Calculated properties

NiO in R-3m, P atom occupying an O lattice site (P_O), 1 in 14 by HSE03 (remark: doubtful) => computed largest eigenvalue gap in the neighborhood of the Fermi level 1.879 eV, total spin magnetic moment of the cell 0.000 μ_B, maximum spin magnetic moment on a single atom 1.643 μ_B; vs experimental value: undoped NiO (R-3m): band gap = 3.5 eV (4 K, optical reflectivity)
ZnSnO3 in R32 by r²SCAN => computed largest eigenvalue gap in the neighborhood of the Fermi level 1.831 eV, computed highest occupied to lowest unoccupied eigenvalue gap 1.831 eV; vs experimental value: ZnSnO3 (R-3): optical gap = 3.7 eV (at an unstated temperature, by optical absorption)
WMoSe4 in P-6m2, neutral W-on-Mo antisite defect (W_Mo), under +0.75% of biaxial strain in the (0001) plane, 24-atom cell by optB88-vdW => computed largest eigenvalue gap in the neighborhood of the Fermi level 0.823 eV, computed highest occupied to lowest unoccupied eigenvalue gap 0.823 eV; vs experimental value: Mo0.5W0.5Se2 (monolayer, P63/mmc): optical gap = 1.63 eV (monolayer, 12 K, photoluminescence)
In2GaAlO6 in P-6m2, neutral Al-on-In antisite, 30-atom cell by HSE06@PBE => computed largest eigenvalue gap in the neighborhood of the Fermi level 3.096 eV, computed highest occupied to lowest unoccupied eigenvalue gap 3.096 eV
Ca4Bi2O in I4/mmm, Te atom occupying a Bi lattice site (Te_Bi), 25% Te by PBE+D3(BJ) => computed largest eigenvalue gap in the neighborhood of the Fermi level 0.959 eV, computed highest occupied to lowest unoccupied eigenvalue gap 0.000 eV
pyrite-type ZnSe2 in Pa-3, neutral Se vacancy, 24-atom cell by GGA-PBEsol => computed largest eigenvalue gap in the neighborhood of the Fermi level 0.746 eV, computed highest occupied to lowest unoccupied eigenvalue gap 0.746 eV
CsTlSnF6 in P3m1, neutral interstitial F (F_i), 27-atom cell by HSE06@PBE => computed largest eigenvalue gap in the neighborhood of the Fermi level 3.345 eV, computed highest occupied to lowest unoccupied eigenvalue gap 1.358 eV, total spin magnetic moment of the cell 1 μ_B, maximum spin magnetic moment on a single atom 0.291 μ_B
Al4P3As in P-4m2, Ge atom occupying an Al lattice site (Ge_Al) (next to 2 As and 2 P), under +1.5% of biaxial strain in the (001) plane, 12.5% Ge by GGA-PBE => computed largest eigenvalue gap in the neighborhood of the Fermi level 1.159 eV, computed highest occupied to lowest unoccupied eigenvalue gap 0.000 eV